## CuO (Fm-3m, No. 225)
DFT (PBE) results
remark: doubtful: it includes the strain energy of another functional's geometry
energy relative to the P42/mmc phase: 180.9 meV per atom

## FePt2Ni (P2/m, No. 10)
SCAN results
density of states within about 0.2 eV of the Fermi energy: 0.629 states/eV per atom
⟨v_F⟩: 4.713 10⁵ m/s
spin polarization P close to the Fermi level: -46.73 %
maximum local spin moment: 3.244 μ_B

## AuNiPdGe (P3m1, No. 156)
LAK results
remark: doubtful
⟨v_F⟩: 4.222 10⁵ m/s

## SnSe2, two-dimensional crystal, +2.4% biaxial strain in its plane
SevenNet-0+D3(BJ) (machine-learned potential) results
min. optical phonon freq. at Γ (imag. as negative): 109.5 cm^-1

## ZnSnO3 (C2/m, No. 12)
MACE-MPA-0+D3(BJ) (machine-learned potential) results
cell volume per atom: 13.1 A^3/atom

## Ag3In (P-3m1, No. 164), -2.4% biaxial strain in the (0001) plane
DFT (PBEsol) results
cell volume per atom: 17.7 A^3/atom
expt.: unstrained Ag3In (Pm-3m): volume 17.79 Å³/atom (diffraction)

## AlAgCu (Imma, No. 74), on the lattice of MgAgCu
DFT (PBEsol) results
density of states within about 0.2 eV of the Fermi energy: 0.295 states/eV per atom

## InSbSe2Te (R3m, No. 160), -1% biaxial strain in the (0001) plane
PBE+D3(BJ) results
min. optical phonon freq. at Γ (imag. as negative): 44.06 cm^-1

## ordered Hf0.5Zr0.5O2 (Pmmn, No. 59), at 1.5 GPa
DFT (PBEsol) results
remark: doubtful
directionally averaged hole effective mass (harmonic mean): 1.211 m_e

## VSeTe, two-dimensional crystal, +3% uniaxial strain along a shortest lattice vector
PET-OMat-S+D3(BJ) (machine-learned potential) results
strain energy E_s: 4.687 meV per atom
uniaxial membrane stress (negative in compression): 1.481 N/m

## PdNiSi (P-62m, No. 189)
vdW-DF results
density of states within about 0.2 eV of the Fermi energy: 0.231 states/eV per atom

## AgMgHBr2 (P2/m, No. 10)
PBEsol0 results
calculated band gap: 4.15 eV

## cubic SrTiO3, at 4 GPa
DFT (PBEsol) results
remark: without LO-TO splitting
highest-frequency Γ mode without LO–TO splitting: 557 cm^-1
expt.: SrTiO3 (cubic perovskite, Pm-3m) at ambient pressure: highest zone-centre phonon 546.1 cm⁻¹ (single crystal, 300 K, FTIR reflectivity)

## ZrNb5N6 (R32, No. 155), +4.5% biaxial strain in the (10-10) plane
PET-MAD-S 1.6 (machine-learned potential) results
cell volume per atom: 11.7 A^3/atom

## MgNiCr4O8 (F-43m, No. 216), +3.6% biaxial strain in the (111) plane
DFT (LDA) results
calculated band gap: 0.00 eV

## CdHgPCl (P3m1, No. 156)
hybrid DFT (HSE06) results
calculated lowest direct band-gap energy E_dir: 0.163 eV